1. B2 CuPd: r2SCAN volume 13.2 Å3/atom; vs lab value: volume 13.34 Å³/atom (diffraction)
2. Ge3I4Br2 (C2/m, No. 12): r2SCAN+rVV10 crystallographic density D_x 4.84 g/cc, energy above the convex hull of competing phases 12 meV/atom, cohesive energy E_c 2.71 eV atom⁻¹
3. LaBiO3 (R-3m): r2SCAN+U calculated minimum direct band gap 2.64 eV
4. Na6O(SO4)2 (Fm-3m): HSE06 calculated minimum direct band gap 4.79 eV
5. Al2Ni6O9 (R-3, No. 148): HSE06 total magnetic moment per atom 0.00 μB per atom
6. Tl2GeO3 (Cmc21, No. 36): HSE06 with spin-orbit coupling where it matters, at 300 K HSE06 electron DOS mass 1.06 m_e
7. Bi2Pt(101) surface (I4/mmm, No. 139): r2SCAN+rVV10 E_surf 0.46 J m-2
8. Cu2CdSiSe2S2 (C2), (100) surface: r2SCAN (remark: may be polar) E_surf 0.97 J m-2